cubic CsPbBr3 was studied in HSE06@PBE, where its theoretical band gap equals 2.01 eV. Within PBE0@PBE, tetragonal YOCl [P4/nmm] is found to have a theoretical band gap of 7.46 eV. tetragonal Sr2HfZrO6 [No. 87] was studied in PBE0@PBE, where its theoretical band gap equals 6.48 eV. The (010) surface of cotunnite-type CaH2 [Pnma] (3.5 Å film) was studied in DFT-PBEsol, where its theoretical band gap equals 3.20 eV. Al2Co [P-3m1] was studied in DFT (LDA), where its theoretical band gap equals 0.00 eV. orthorhombic NiGe [No. 62] was studied in DFT-PBE, where its theoretical band gap equals 0.00 eV. A sheet of 2H-WTe2 (1-layer slab) was studied in DFT (LDA), where its theoretical band gap equals 1.27 eV. Experimentally, WTe2 (1T') has a band gap of 0.06 eV (monolayer, film, epitaxial, approximate, spin-orbit gap, STS and ARPES). a (110)-oriented tetragonal Sc2AlN3 surface [No. 139] (thickness t = 6.6 Å) was studied in r2SCANh, where its theoretical band gap equals 1.96 eV. a (001)-oriented pyrite FeS2 surface [No. 205] (thickness t = 10.6 Å) was studied in DFT-HSE06 (remark: doubtful), where its theoretical band gap equals 2.07 eV. Within HSE06@PBE, the (001) surface plane of low cristobalite (SiO2) (thickness t = 5.2 Å) is found to have a theoretical band gap of 5.22 eV. Experimentally, bulk SiO2 (phase not stated) has a band gap of 9.0 eV (300 K). a (110)-oriented orthorhombic YAl2N3 surface [No. 36] (thickness t = 15.0 Å) was studied in rev-vdW-DF2, where its theoretical band gap equals 1.90 eV. diamond cubic Si was studied in PBE0, where its theoretical band gap equals 1.90 eV. As measured, Si (Fd-3m) has a band gap of 1.17 eV (diamond cubic, 0 K, photoluminescence). Within HSE06@PBE, alpha-GeS is found to have a theoretical band gap of 1.71 eV. Measurements on GeS (Pnma) find a band gap of 1.74 eV (orthorhombic, 4.2 K). Within DFT-PBE, cubic CrNi2S4 [No. 227] is found to have a theoretical band gap of 0.00 eV. La2Co3 [Cmce] was studied in DFT-PBEsol, where its theoretical band gap equals 0.00 eV. Within HSE06@PBE, a (010)-oriented orthorhombic In2AlAsSb2 surface [No. 44] (thickness t = 13.2 Å) is found to have a theoretical band gap of 0.96 eV. Within PBE+D3, trigonal AgAlS2 [No. 156] is found to have a theoretical band gap of 1.89 eV. Experimentally, AgAlS2 (I-42d) has a band gap of 3.13 eV (single crystal, room-temperature gap). tetragonal LiZnPTe4 [No. 82] was studied in HSEsol, where its theoretical band gap equals 1.02 eV. A sheet of In2AlGaSe4 was studied in HSE06@PBE, where its theoretical band gap equals 2.29 eV. rhombohedral Cr2Se2Te [No. 160] was studied in DFT (LDA), where its theoretical band gap equals 0.00 eV. A sheet of SnPt2S2Te4 was studied in DFT (LDA), where its theoretical band gap equals 1.08 eV. Within PBE+D3(BJ), monoclinic AsP [No. 4] is found to have a theoretical band gap of 0.00 eV. Measurements on P0.5As0.5 (alloy, Cmce) find a band gap of 0.26 eV (absorption edge from polarised infrared reflection). monoclinic InGa2AlSb4 [No. 8] was studied in DFT-r2SCAN, where its theoretical band gap equals 0.54 eV. A sheet of Sb2Se3 [Pnma] (1 layer) was studied in HSE06@PBE, where its theoretical band gap equals 1.33 eV. In experiments on bulk Sb2Se3 (orthorhombic, Pnma), the band gap is 1.2 eV. a (100)-oriented orthorhombic ordered VSe0.5S0.5 surface [No. 59] (thickness t = 8.0 Å) was studied in DFT-PBEsol, where its theoretical band gap equals 0.00 eV. A (001) film of CoCu2 (approximately 11 Å thick, with Ag on the outermost Cu sites) was studied in DFT-r2SCAN, where its theoretical band gap equals 0.00 eV. GaPO4 [I-4] was studied in DFT-HSE06, where its theoretical band gap equals 6.73 eV. In the lab, GaPO4 (P3121) shows a band gap of 7.1 eV. a (0001)-oriented hexagonal GeO2 surface (thickness t = 5.8 Å) was studied in PBE0@PBE, where its theoretical band gap equals 4.56 eV. Measurements on bulk GeO2 (hexagonal, quartz type, P3121) find a band gap of 6.6 eV. B2 CsCl was studied in HSE06@PBE, where its theoretical band gap equals 6.65 eV. As measured, CsCl (Pm-3m) has a band gap of 8.3 eV (CsCl type, mostly low-temperature values). Within DFT-PBEsol, a (110)-oriented monoclinic NiCuSe2S2 surface [No. 10] (thickness t = 11.6 Å) is found to have a theoretical band gap of 0.00 eV. A sheet of 1T-HfS2 [P-3m1] (2 layers) was studied in r2SCAN+rVV10, where its theoretical band gap equals 1.46 eV. When bulk HfS2 (P-3m1) is measured, the band gap is 1.9 eV. A (001) film of AuSn4 (~10 Å thick) was studied in rev-vdW-DF2, where its theoretical band gap equals 0.00 eV.